When YSc3C2S2 in P3m1 is calculated with PET-OMAD-S (machine-learned potential), the Hill shear modulus is 86.30 GPa, the VRH Young's modulus is 208.1 GPa, the C11 is 222.5 GPa, the C12 is 58.32 GPa, the C13 is 65.08 GPa and the C33 is 240.6 GPa.

When a neutral Se vacancy (V_Se) (site 2 of 2) in Cd5Zn5S8Se2 in Cm (supercell of 40 atoms) is calculated with HSE06, the theoretical largest energy gap near the Fermi level is 2.064 eV and the theoretical electronic gap between occupied and empty levels is 2.064 eV.

We ran HSE06 on a neutral N vacancy in V3GaN in Cmcm (30-atom cell) and found that its DOS within ~0.4 eV of E_F is 0.461 states/eV per atom.

We ran HISS on Ti6In2O in Fm-3m and found that its CBM effective mass is 0.46 m_e.

When Te substituting for P in TiNi4P2 in P42/mnm (1 in 8) is calculated with BEEF-vdW, the DOS within ~0.4 eV of E_F is 0.804 states/eV per atom.

When BaCuGa3 in I4mm is calculated with r2SCAN, the DOS within ~0.4 eV of E_F is 0.408 states/eV per atom.

When the (001) surface of Sr2Au in Pnnm (11.2 Å film) is calculated with optB88-vdW, the theoretical band-gap energy is 0.00 eV.

We ran PBEsol on the (001) face of Mo2Rh2Pt5 in C2/m (15.6 Å thin film) and found that its E_vac − E_F is 5.14 eV.

We ran r2SCAN on BaPt3 in R-3m and found that its enthalpy of formation is -0.72 eV/atom.

We ran vdW-DF2 on Pt2CoPdNi4Si4 in I4mm and found that its DOS within ~0.4 eV of E_F is 0.486 states/eV per atom and its energy of mixing ΔE_mix (reference states: PtPdNi2Si2 and PtCoNi2Si2, both in space group P4mm) is -0.266 meV/atom.

When Au2Cu2SnSb in I4mm is calculated with r²SCAN-L, the DOS within ~0.2 eV of E_F is 0.306 states/eV per atom.

We ran r2SCAN on Ga-site Pb (Pb_Ga) in Heusler ScPd2Ga (Pb doping level: 6.25%) and found that its DOS within ~0.4 eV of E_F is 0.481 states/eV per atom.

When Zr-site Hf (Hf_Zr) in Sc3Zr in P-6m2 (1 out of 9) is calculated with vdW-DF-cx, the DOS within ~0.4 eV of E_F is 1.621 states/eV per atom.

When MgGd3AlS7 in P63 is calculated with HSE06, the theoretical largest energy gap near the Fermi level is 3.354 eV, the theoretical electronic gap between occupied and empty levels is 3.354 eV and the highest spin moment of any atom is 7.021 μB.

When a neutral Sn interstitial in ZrMn6GaSn5 in P-6m2 (39-atom cell) is calculated with r²SCAN+rVV10, the DOS within ~0.4 eV of E_F is 0.640 states/eV per atom, the spin polarization P close to the Fermi level is -37.79 % and the highest spin moment of any atom is 3.805 μB.

We ran WC on SrSnO3 in Imma and found that its theoretical largest energy gap near the Fermi level is 1.915 eV and its theoretical electronic gap between occupied and empty levels is 1.915 eV. In the lab, SrSnO3 (Pnma) shows an optical gap of 3.88 eV (298 K, direct allowed transition, undoped, UV-visible absorption).

We ran LDA on I-site Te (Te_I) (next to 1 Bi, 4 I, 4 O and 4 Y) in a sheet of YBiO2I2 (1 out of 8) (remark: doubtful: it includes the strain energy of another functional's geometry) and found that its substitution energy E_sub is 2.41 eV.

When InGa4N2As3 in R3m is calculated with SevenNet-0 (machine-learned potential) (remark: without LO-TO splitting), the highest-frequency Γ mode without LO–TO splitting is 530 1/cm.

When the (100) face of HfTa2Ge2 in P4/mbm (13.9 Å thin film) is calculated with PBEsol, the DOS within ~0.2 eV of E_F is 0.581 states/eV per atom.

When Cd3Y3Au2Ag in P-62m is calculated with SCAN, the DOS within ~0.4 eV of E_F is 0.629 states/eV per atom.

When As2Te3 in P-1 is calculated with rVV10, the a is 4.133 Å, the b-axis length is 7.564 Å and the unit cell dimension c is 10.20 Å.

We ran SevenNet-0 (machine-learned potential) on Sr2GdO4 in Pbam and found that its V/N is 16.6 Å3/atom.

We ran r2SCAN on K2CrOF5 in Cmcm (remark: doubtful) and found that its theoretical largest energy gap near the Fermi level is 1.690 eV and its theoretical electronic gap between occupied and empty levels is 1.690 eV.

When Sb substituting for Te (site 1 of 7) in W4STe7 in P3m1 (1 in 28) is calculated with SevenNet-l3i5 (machine-learned potential) (remark: doubtful: it includes the strain energy of another functional's geometry), the substitution energy E_sub is 0.58 eV.

We ran r2SCAN on the (001) face of OsSi2 in Cmce (10.3 Å thin film) and found that its avg. NN distance r_NN is 2.400 Å, its distance between the top and bottom atomic planes of the slab is 8.904 Å and its shortest interatomic distance is 2.339 Å.

We ran WC on LuSbO4 in P4/nbm and found that its hole effective mass (harmonic mean over directions) is 2.579 m_e.

When WCoRh7 in Fmm2 is calculated with r²SCAN+rVV10, the theoretical band-gap energy is 0.00 eV.

When RbVBr3 in P6_3/mmc is calculated with SevenNet-0 (machine-learned potential), the V/N is 32.2 Å3/atom. In the lab, RbVBr3 (P63/mmc) shows a volume of 29.85 Å³/atom (diffraction).

We ran SOGGA on U3FePt2Ga3 in P-6 (remark: doubtful) and found that its enthalpy of formation is -0.44 eV/atom.

We ran r2SCAN on the (101) surface of Ca4InSb in P4/mmm (8.6 Å film) and found that its CBM depth below vacuum is 2.17 eV.

We ran HSE06 on AsTeS2 in P1 and found that its theoretical largest energy gap near the Fermi level is 1.389 eV and its theoretical electronic gap between occupied and empty levels is 1.389 eV.

When a sheet of TaTe5 in Cmcm (2 layers) is calculated with optB88-vdW, the DOS within ~0.2 eV of E_F is 0.451 states/eV per atom.